Calculated properties

* tetragonal PbVGe₂ (No. 115), on the lattice of PbSiGe2: optB86b-vdW computed Eg 0.00 eV
* tetragonal ordered AlP₀.₂As₀.₈ (No. 82), -3% biaxial strain in the (001) plane: HSE06@PBE computed Eg 1.86 eV
* cubic ordered Sn₀.₅Si₀.₅O₂ (No. 216): DFT-PBE (remark: doubtful) computed Eg 2.77 eV
* trigonal ordered CuIn₀.₅Ga₀.₅O₂ (No. 164), +1.5% uniaxial strain along [0001], other dimensions held: HSE06+D3(BJ) computed Eg 1.75 eV
* tetragonal ordered Hf₀.₅Ti₀.₅O₂ (No. 115): DFT-PBEsol computed Eg 2.36 eV; vs measured: Hf0.5Ti0.5O2 (orthorhombic, Pbcn): optical gap = 3.42 eV (film, as deposited, indirect allowed transition, XPS Hf:Ti 0.48:0.52, optical absorption)
* tetragonal RbCu₄S₃ (No. 123): DFT (r2SCAN) computed Eg 0.00 eV
* rhombohedral Ga₃LuO₆ (No. 146): PBE0@PBE computed Eg 5.11 eV
* tetragonal HgIn₂S₄ (No. 82): HSE06@PBE computed Eg 2.01 eV; vs measured: HgIn2S4 (spinel, Fd-3m): band gap = 2.0 eV (300 K, direct, optical)
* Cd4SbB3O10 (Cm): DFT (LDA) computed Eg 1.63 eV
* Al3PAs2 (I-4m2), -0.75% uniaxial strain along [100]: RPBE computed Eg 1.54 eV
* rhombohedral ReCl₆ (No. 148): rev-vdW-DF2 computed Eg 0.00 eV
* orthorhombic ordered Ge₀.₅SiSn₀.₅C (No. 44), +0.5% uniaxial strain along [010]: DFT (r2SCAN) computed Eg 0.00 eV
* trigonal Ga₆P₅As (No. 156), +6.75% shear strain between [0001] and [1-100]: PBE0@PBE computed Eg 2.29 eV
* monoclinic InGaS₃ (No. 12): GLLB-SC computed Eg 1.98 eV; vs measured: InGaS3 (P61): band gap = 2.73 eV (imaging spectroscopic ellipsometry)
* InP, +1% biaxial strain in the (001) plane: hybrid DFT (HSE06) computed Eg 1.21 eV; vs measured: unstrained InP (zincblende, F-43m): band gap = 1.34 eV (300 K, direct)
* orthorhombic NaLaTi₂O₆ (No. 65): DFT (r2SCAN) computed Eg 2.04 eV
* tetragonal ScTaO₄ (No. 115): rSCAN computed Eg 2.99 eV
* rhombohedral SbGaS₃ (No. 161), at 0.5 GPa: PBE0@PBE computed Eg 1.82 eV
* Mg2Zn5O7 (R3m), +1% biaxial strain in the (10-10) plane: DFT (LDA) computed Eg 0.86 eV
* rhombohedral Mg₆As₃Bi (No. 166): rSCAN computed Eg 0.00 eV
* cubic Cu₃AsS₄ (No. 215): hybrid DFT (HSE06) computed Eg 0.00 eV; vs measured: Cu3AsS4 (phase not stated): band gap = 1.24 eV (298 K)
* tetragonal ordered W₀.₅Mo₀.₅O₃ (No. 123), at 7.5 GPa: SCAN computed Eg 0.20 eV
* orthorhombic AlVO₄ (No. 65): DFT-PBEsol computed Eg 0.15 eV
* trigonal HfZrSnTe₆ (No. 156): PBE+D3(BJ) computed Eg 0.00 eV
* hexagonal WC (P-6m2), on the lattice of WN: PBEsol+SOC computed Eg 0.00 eV; vs measured: unstrained WC (P-6m2): band gap = 0 eV (a metal, no gap)
* hexagonal GeO₂ (No. 182): HSE06@PBE computed Eg 5.17 eV; vs measured: GeO2 (rutile, P42/mnm): band gap = 4.68 eV (10 K, optical absorption)
* trigonal HfSnS₄ (No. 164): HSE06@PBE computed Eg 1.77 eV
* orthorhombic ordered In₀.₇₅Al₀.₁₂₅Ga₀.₁₂₅S (No. 38), +2.4% biaxial strain in the (010) plane, other dimensions held: HSE06@PBE computed Eg 1.47 eV
* trigonal CaBe₂As₂ (No. 164), +1% uniaxial strain along [0001]: GW (G₀W₀@PBEsol) computed Eg 1.41 eV
* Pb3SnHf2O9 (P4/mmm), on the lattice of Pb3SnTi2O9: hybrid DFT (HSE06) computed Eg 3.57 eV
* orthorhombic ZrHf₂MoSi₈ (No. 21), on the lattice of ZrTi2MoSi8: DFT-PBE computed Eg 0.00 eV
* orthorhombic ZrTa₂Si₂Ge (No. 65), at 15 GPa: DFT-PBEsol computed Eg 0.00 eV